First-principles data

With r2SCAN+rVV10+SOC, we obtain for Ga₄SnSb₂Te (space group #121) (at p = 8 GPa) a calculated VBM–CBM gap of 0.66 eV.
Calculations on Fe3In (space group Pm-3m) with HSE yield a calculated VBM–CBM gap of 0.00 eV.
Calculations on orthorhombic LaScO₃ (-1.2% uniaxial strain parallel to [010]) with LDA yield a calculated VBM–CBM gap of 4.00 eV. In the lab, unstrained LaScO3 (Pnma) shows a band gap of 6.0 eV (onset of optical conductivity).
Calculations on zinc-blende AlP (space group #216) ([110]–[001] shear strain: +1.5%) with TM yield a calculated VBM–CBM gap of 1.51 eV. When unstrained AlP (F-43m) is measured, the band gap is 2.45 eV (300 K, indirect).
With LDA, we obtain for Rh₃Zn (space group #123) a calculated VBM–CBM gap of 0.00 eV.
With WC, we obtain for MgZrN₂ (space group #166) (at p = 15 GPa) a calculated VBM–CBM gap of 0.86 eV.
Calculations on ordered HgGe₀.₅Si₀.₅As₂ (space group #121) (fixed Cd₂GeSiAs₄ cell) with HSE yield a calculated VBM–CBM gap of 0.00 eV.
Calculations on Na₃ScP₂O₈ (space group #12) with HSE yield a calculated VBM–CBM gap of 6.34 eV.
Calculations on HfTaNbC₃ (space group #44) (-0.5% uniaxial strain parallel to [100]) with r²SCAN yield a calculated VBM–CBM gap of 0.00 eV.
Calculations on CoP (space group #109) with r²SCAN yield a calculated VBM–CBM gap of 0.00 eV.
With GGA-PBEsol, we obtain for Zn₅OSe₄ (space group #119) a calculated VBM–CBM gap of 0.87 eV.
With B3LYP, we obtain for Rb₂SeCl₄I₂ (space group #87) a calculated VBM–CBM gap of 2.57 eV.
Calculations on CsRbGeF₄Br₂ (space group #119) with HSE12s yield a calculated VBM–CBM gap of 5.61 eV.
Calculations on Cu2SiS3 (space group Cmc21) with r2SCAN-L yield a calculated VBM–CBM gap of 1.43 eV. In the lab, Cu2SiS3 (Cc) shows a band gap of 2.56 eV (powder).
Calculations on HfZr₂Nb₆Mo₃ (space group #65) with HSE yield a calculated VBM–CBM gap of 0.00 eV.
Calculations on MgB2GeN4 (space group I-42m) with M06-2X yield a calculated VBM–CBM gap of 7.30 eV.
With HSE, we obtain for Sr₃SiO (space group #74) a calculated VBM–CBM gap of 0.62 eV. In experiments on Sr3SiO (Pnma), the band gap is 0.84 eV (powder, diffuse reflectance).
With SOGGA, we obtain for SrCaS4 (space group P2/c) a calculated VBM–CBM gap of 1.51 eV.
With HSE, we obtain for Ga₃AsBi₂ (space group #119) (fixed Ga₃AsSb₂ cell) a calculated VBM–CBM gap of 0.00 eV.
With HSE06+D3(BJ), we obtain for ZrS2 (space group P63mc) (on the lattice of SnS2) a calculated VBM–CBM gap of 1.81 eV. In the lab, unstrained ZrS2 (phase not stated) shows a band gap of 1.68 eV (indirect).
With HSEsol+SOC, we obtain for TiIrCu (space group #63) a calculated VBM–CBM gap of 0.00 eV.
With LDA, we obtain for Ni₂Ge (space group #194) (-0.5% isotropic strain within the (112̄0) plane) a calculated VBM–CBM gap of 0.00 eV.
With HSE06@PBE, we obtain for ordered Mg₀.₇₅Zn₀.₂₅O (space group #123) a calculated VBM–CBM gap of 4.59 eV.
Calculations on ordered In₀.₂₅Ga₀.₂₅Al₀.₅P (space group #111) (+2.4% uniaxial deformation along [001], cell otherwise fixed) with DD-r2SCANH yield a calculated VBM–CBM gap of 2.25 eV.
With HSE, we obtain for Ge₇C (space group #38) (+0.8% isotropic strain within the (001) plane) a calculated VBM–CBM gap of 0.00 eV.
Calculations on Ga2Al5As2Sb5 (space group R3m) (+1.2% uniaxial strain along [0001]) with HSE yield a calculated VBM–CBM gap of 0.96 eV.
Calculations on ZrIr₂Pt (space group #123) with LDA yield a calculated VBM–CBM gap of 0.00 eV.
Calculations on NaSrSeCl (space group R3m) with WC yield a calculated VBM–CBM gap of 2.60 eV.
With TASK, we obtain for InGa₆P₇ (space group #160) a calculated VBM–CBM gap of 2.05 eV.
Calculations on TiMoS₄ (space group #160) (-2.4% uniaxial strain parallel to [11̄00]) with BEEF-vdW yield a calculated VBM–CBM gap of 0.00 eV.
With r2SCAN+D3(BJ), we obtain for ordered Ga₀.₅Al₀.₅N (space group #129) (at p = 8 GPa) a calculated VBM–CBM gap of 2.83 eV.
Calculations on ordered AcLuTe₂.₅S₀.₅ (space group #8) (-2.4% isotropic strain within the (010) plane) with r2SCANh yield a calculated VBM–CBM gap of 0.78 eV.